When In2AlP3 (space group Cc) is calculated with PBEsol, the atomic volume is 23.6 A^3/atom. We ran HSE06 on TiPtSi (space group #216) (in the unit cell of TiNiSi) and found that its theoretical smallest direct gap is 2.774 eV. We ran GFN1-xTB (tight binding) on CaF2-type NiSi2 and found that its atomic volume is 15.0 A^3/atom. Experimentally, NiSi2 (Fm-3m) has a volume of 13.17 Å³/atom (diffraction). We ran PBE on ordered Hf0.25Ti0.75Si0.75Ge0.25 (space group #6) (biaxially strained by +1.2% in the (010) plane) and found that its atomic volume is 16.1 A^3/atom. When ordered Ga0.75Al0.25N (space group #8) is calculated with r²SCAN (remark: doubtful: it includes the strain energy of another functional's geometry), the E − E(Pm order, 38% unlike pairs) is 0.622 meV per atom. When ordered Cd0.5Zn0.5O (space group #156) is calculated with r²SCAN, the density is 6.205 g/cc, the mean nearest-neighbour distance is 2.044 Å, the a is 3.377 Å, the length of lattice vector c is 22.73 Å and the average of the 4 shortest interatomic distances from the O site is 2.095 Å. When ordered SnS0.5Se0.5 (space group #166) is calculated with PET-OMat-S (machine-learned potential), the lowest optical phonon frequency at Γ (imaginary shown as negative) is -42.00 cm-1. We ran r²SCAN on vacancy-ordered double perovskite Cs2SnCl6 (biaxially strained by +2.4% in the (001) plane) and found that its strain energy per atom is 1.929 meV per atom and its direction-averaged in-plane stress σ_ip (positive for tension) is 0.381 GPa. We ran PBE on ordered Sc0.75In0.25N (space group #215) (biaxially strained by -0.5% in the (111) plane) (remark: doubtful) and found that its m_h* (harmonic average over directions) is 3.560 m_0. When Hf3Ge3N8 (space group #174) is calculated with r²SCAN, the density is 7.043 g/cc, the mean nearest-neighbour distance is 1.902 Å, the a is 8.510 Å, the length of lattice vector c is 3.254 Å and the average of the 4 shortest interatomic distances from the Hf site is 2.022 Å. We ran PBEsol on a nanosheet of WSSe (biaxially strained in plane by +1.6%) and found that its strain energy per atom is 7.501 meV per atom and its mean in-plane 2D stress (positive = tensile) is 2.532 N/m. When In2GaAsSb2 (space group #156) (P = 1.5 GPa) is calculated with LDA, the atomic volume is 29.0 A^3/atom. When TiSiC2 (space group #156) (uniaxial [1-100] strain of -2.4%, laterally clamped) is calculated with r²SCAN (remark: doubtful: it includes the strain energy of another functional's geometry), the strain energy per atom is 4.469 meV per atom. We ran PBE on LiRuIn2 (space group #225) and found that its K_0 is 96 GPa. We ran PBE0@PBE on Ge5SiP6 (space group Cm) (+2.4% uniaxial strain along [100]) and found that its theoretical smallest direct gap is 1.601 eV. When TaNbO5 (space group #11) (biaxially strained by +3% in the (001) plane) is calculated with PBE, the longest Nb bond length in the first coordination shell is 2.252 Å and the strain perpendicular to the (001) plane is -1.809 %.